{"compound": "cadmium tin antimonide (CdSnSb2)", "space_group": "P2_1/c, no. 14", "system": "(010) surface plane", "method": "r2SCAN+rVV10", "surface energy [J/m^2]": 0.33}
{"compound": "copper silver phosphide (CuAg2P)", "space_group": "I4/mmm, no. 139", "method": "r2SCAN+rVV10", "magnetization M [Bohr magnetons per atom]": 0.00}
{"compound": "BaNiTe3", "space_group": "Pnma", "method": "r²SCAN", "ρ [g/cm³]": 6.39, "E_hull (compound itself excluded from the hull) [meV per atom]": 140, "E_coh [eV per atom]": 3.54, "Fermi-level density of states [per eV per atom]": 0.45}
{"compound": "lithium metagallate", "space_group": "Pna2_1, no. 33", "experimental value": "band gap = 5.6 eV (powder, optical band gap)", "method": "r2SCANh", "calculated band gap [eV]": 4.90}
{"compound": "gallium chromium molybdenum telluride (GaCrMoTe4)", "space_group": "P2_1/m, no. 11", "method": "r2SCAN+rVV10", "remark": "the magnetic order is undecided", "largest atomic magnetic moment [Bohr magnetons]": 3.43, "Js [T]": 0.21, "magnitude of the spin polarization at the Fermi level [%]": 30}
{"compound": "Mg2V3O8", "space_group": "P63mc", "method": "a test of r2SCAN+U's magnetic order (no splitting calculated)", "remark": "not an altermagnet, but too close in energy to one to be ranked", "HSE06-calculated average altermagnetic (AM) splitting of opposite-spin bands [eV]": 0.000}
{"compound": "ZrO(NO2)2", "space_group": "Imm2", "method": "r2SCAN+rVV10", "formation energy per atom [eV per atom]": -1.28}
{"compound": "titanium oxide (Ti3O4)", "space_group": "Pmmm, no. 47", "method": "r2SCAN+U", "shear modulus G [GPa]": 69, "E-modulus [GPa]": 182}
{"compound": "scandium ruthenium carbide (Sc3RuC4)", "space_group": "Immm, no. 71", "system": "(100) surface plane", "method": "r²SCAN", "work function φ [eV]": 3.55}
{"compound": "Li2Fe2Ru2O9", "space_group": "P3c1", "system": "(10-14) surface", "method": "r²SCAN", "surface energy [J/m^2]": 1.41}
{"compound": "Tc2Al intermetallic", "space_group": "I4/mmm, no. 139", "method": "r²SCAN", "calculated band gap [eV]": 0.00}
{"compound": "MoCrGa8 intermetallic", "space_group": "Pm-3m, no. 221", "method": "r²SCAN", "remark": "the magnetic order is undecided", "magnetization M [Bohr magnetons per atom]": 0.00}
{"compound": "hafnium tungsten oxide (HfWO5)", "space_group": "P2_1/c, no. 14", "system": "spin-unpolarized", "method": "r2SCAN+rVV10", "atomic volume [Å3/atom]": 12.0}
{"compound": "CrF3", "space_group": "Pnma", "experimental value": "CrF3 (rhombohedral, R-3c): density = 3.8 g/cm³", "method": "r2SCAN+U", "ρ [g/cm³]": 3.79, "E_hull (compound itself excluded from the hull) [meV per atom]": 5}
{"compound": "terbium iron cobalt carbide (Tb2FeCoC2)", "space_group": "P4_2/mcm, no. 132", "method": "r²SCAN", "remark": "4f moments left out", "magnetization M [Bohr magnetons per atom]": 0.00}
{"compound": "ZnSbCl7", "space_group": "P-1, no. 2", "method": "r2SCAN+rVV10", "formation energy per atom [eV per atom]": -1.08}